Simulation summary

## In2GaAsSb2 (P3m1, no. 156), (11-20) surface, d_slab = 4.5 Å
GGA-PBE results
theoretical energy band gap: 1.16 eV

## AlNbN2Br2 (Pm, no. 6), sheet, N = 2 layers
DFT-LDA results
theoretical energy band gap: 0.95 eV

## titanium (P6/mmm, no. 191), (11-20) surface, d_slab = 11.4 Å
GGA-PBE results
theoretical energy band gap: 0.00 eV
experimental value: bulk Ti (P63/mmc): band gap 0 eV (a metal, no gap)

## rhombohedral Bi2Se3 (R-3m)
GGA-PBE results
theoretical energy band gap: 0.15 eV
experimental value: band gap 0.3 eV (quintuple-layer structure, ARPES)

## sodium lithium fluoride (Na3LiF4) (Pm-3m, no. 221)
GGA-PBE results
theoretical energy band gap: 6.43 eV

## Ga3P2As (P3m1)
WC results
theoretical energy band gap: 1.06 eV

## dicesium trisulfide (Cmc21, no. 36)
PW91 results
theoretical energy band gap: 1.38 eV

## HfZr intermetallic (R-3m, no. 166), (10-10) surface, d_slab = 4.5 Å
GGA-PBEsol results
theoretical energy band gap: 0.00 eV